First-principles data

ZrTiN2 (P-6m2) | LDA | formation energy per atom: -2.1 eV/atom
AlBN$_2$ (P-4m2), +1.5% shear deformation between [001] and [100] | PBEsol | electron effective mass m*: 0.41 m0
AuGa2 (Fm-3m), at 5 GPa | PBE | DOS near E$_F$ (about ±0.2 eV): 0.279 states/eV per atom | ⟨v$_F$⟩: 11.51 10⁵ m/s
Ga$_2$AlN$_3$ (P-3m1), in the unit cell of Sc$_2$AlN$_3$ | PBE | computed band gap: 0.8 eV [expt.: Ga2AlN3 (alloy, P63mc): band gap = 4.09 eV (film, photoluminescence peak)]
Zn4SO3 (P-43m) | PBE | mean atomic volume: 14 Å³ per atom
A15 Nb3Ga (Pm-3n) | PBE | DOS near E$_F$ (about ±0.2 eV): 1.502 states/eV per atom
La$_3$ScP$_4$ (Pm-3m) | PET-OMAD-S (machine-learned potential) | Debye temperature derived from elastic moduli: 256.3 K
PtAu (P4/mmm) | r²SCAN | mixing energy relative to Pt and Au in the Fm-3m structure: 75.63 meV atom⁻¹